First-principles data

| Formula | Space group | Case | Method | Remark | Result | lab value |
|---|---|---|---|---|---|---|
| Sc4PtAl3 | P4/mmm | - | r2SCAN | - | Vzz(Pt) -13.4 ×10²¹ V/m²; Pt quadrupolar asymmetry parameter ηQ 0.00 | - |
| wurtzite boron phosphide | - | Si_P center | HSE06 | - | E(-/0) - E_VBM 0.08 eV; E_CBM - E(-/0) 1.63 eV | - |
| ordered Hf0.5Zr1.5Co | No. 42 | - | r2SCAN with spin–orbit coupling | - | m_orb(Co) for M ∥ b 0.037 Bohr magnetons | - |
| YCr4Fe8 | No. 139 | - | r2SCAN with spin–orbit coupling | - | orbital contribution to the Y magnetic moment with spins oriented along the c axis -0.005 Bohr magnetons | - |
| CrNi4Pt7 | P-1 | - | r2SCAN | - | Vzz(Cr) -0.67 ×10²¹ V/m² | - |
| Na3Ca3OsO8 | No. 166 | - | r2SCAN | - | avg. Bader charge (Na) 0.87 e; avg. Bader charge (Ca) 1.55 e; avg. Bader charge (Os) 2.71 e; avg. Bader charge (O) -1.25 e | - |
| Sc6WO12 | No. 148 | W_Sc center | r2SCAN with HSE06 band edges | - | E(3-/2-) - E_VBM 4.57 eV; E_CBM - E(3-/2-) 0.09 eV | - |
| Mg3Ir3Si8 | No. 216 | - | r2SCAN | - | Vzz(Ir) 5.69 ×10²¹ V/m²; Ir quadrupolar asymmetry parameter ηQ 0.79; absolute value of the nuclear quadrupole coupling constant of iridium 112 MHz; maximum iridium nuclear quadrupole resonance (NQR) frequency 61.7 MHz | - |
| BaZrAs | P4/nmm | - | r2SCAN+rVV10 | - | Zr quadrupolar asymmetry parameter ηQ 0.03 | - |
| Rb2MoO2F4 | No. 40 | vanadium incorporated on the Mo sublattice | r2SCAN with HSE06 band edges | - | E(0/+) - E_VBM 1.97 eV | - |
| CoMn2N2 | I4/mmm | - | r2SCAN with spin–orbit coupling | - | orbital contribution to the Mn magnetic moment with spins oriented along the c axis -0.004 Bohr magnetons; orbital contribution to the N magnetic moment with spins oriented along the c axis -0.006 Bohr magnetons; Mn orbital moment for magnetization along the a axis 0.001 Bohr magnetons | - |
| Ge0.25Ir0.75O2 | No. 136 | random solid solution | r2SCAN | - | net spin magnetic moment per atom 0.02 μB/atom; departure of the cell volume from Vegard's law (positive if larger) 0.6 % | - |
| SrNb2O6 | P21/c | O vacancy, site 4e at 0.25 0.14 0.37, in the growth that favours it most | r2SCAN with HSE06 band edges | further charges may be stable | defect formation energy E^f for a mid-gap Fermi level -1.82 eV | - |
| BaV2O5(SeO3) | No. 62 | structure relaxed at the r²SCAN level | G₀W₀@r2SCAN, plus r2SCAN's shift by spin-orbit coupling | - | theoretical minimum vertical gap between the valence and conduction bands 3.45 eV | band gap 2.13 eV (powder, UV-vis diffuse reflectance) |
| B19 AuCd | - | - | r2SCAN | - | Vzz(Au) 1.56 ×10²¹ V/m²; Au quadrupolar asymmetry parameter ηQ 0.88; absolute value of the nuclear quadrupole coupling constant of gold 20.7 MHz; maximum gold nuclear quadrupole resonance (NQR) frequency 11.6 MHz | - |
| LiSrAl3N4 | P-1 | electrons | HSE06 with spin–orbit coupling | - | peak thermoelectric power factor per relaxation time at 300 K 7.8 ×10¹⁰ W/(m K² s) | - |
| Hf3GeO8 | I-42m | N on O's site, site 8i at 0.21 0.21 0.41, in the growth that favours it most | r2SCAN with HSE06 band edges | - | formation energy E_f of the defect with charge +2 for a Fermi level at the top of the valence band -0.10 eV | - |
| CaPt2AuO6 | Cmmm | - | r2SCAN | - | Vzz(Au) 31.1 ×10²¹ V/m²; Au quadrupolar asymmetry parameter ηQ 0.10 | - |
| Co2RuInN | No. 123 | - | r2SCAN with spin–orbit coupling | - | orbital contribution to the Co magnetic moment with spins oriented along the c axis 0.018 Bohr magnetons; orbital contribution to the Ru magnetic moment with spins oriented along the c axis 0.006 Bohr magnetons | - |
| Mg2IrSi2 | C2/m | - | r2SCAN | - | Vzz(Ir) -18.8 ×10²¹ V/m²; Ir quadrupolar asymmetry parameter ηQ 0.07; absolute value of the nuclear quadrupole coupling constant of iridium 372 MHz; maximum iridium nuclear quadrupole resonance (NQR) frequency 186 MHz | - |
| Ag3Mn(IO3)6 | No. 2 | - | r2SCAN with spin–orbit coupling | - | orbital contribution to the Mn magnetic moment with spins oriented along [−0.30 1 0.02] -0.023 Bohr magnetons; orbital contribution to the Mn magnetic moment with spins oriented along [−0.50 −0.41 1] -0.006 Bohr magnetons | - |
| Ce3Au3Bi4 | No. 220 | T/K = 600 | r2SCAN+rVV10 | - | phonon frequency below which 50% of the heat is carried for a grain size of 100 nm 27 cm^-1; phonon frequency below which 90% of the heat is carried for a grain size of 100 nm 56 cm^-1 | - |
| potassium pyruvate | No. 14 | conduction electrons | HSE06 with spin–orbit coupling | - | 300 K Seebeck coefficient when doped to 1e+18 carriers per cubic centimeter -644 μV K⁻¹; 300 K Seebeck coefficient when doped to 1e+19 carriers per cubic centimeter -445 μV K⁻¹; 300 K Seebeck coefficient when doped to 1e+20 carriers per cubic centimeter -247 μV K⁻¹; 300 K Seebeck coefficient when doped to 1e+21 carriers per cubic centimeter -68 μV K⁻¹ | - |
| Cu2HgSiSe3S | No. 8 | N_S center | DD-RSH-CAM | - | E(-/0) - E_VBM 0.77 eV; E_CBM - E(-/0) 0.68 eV | - |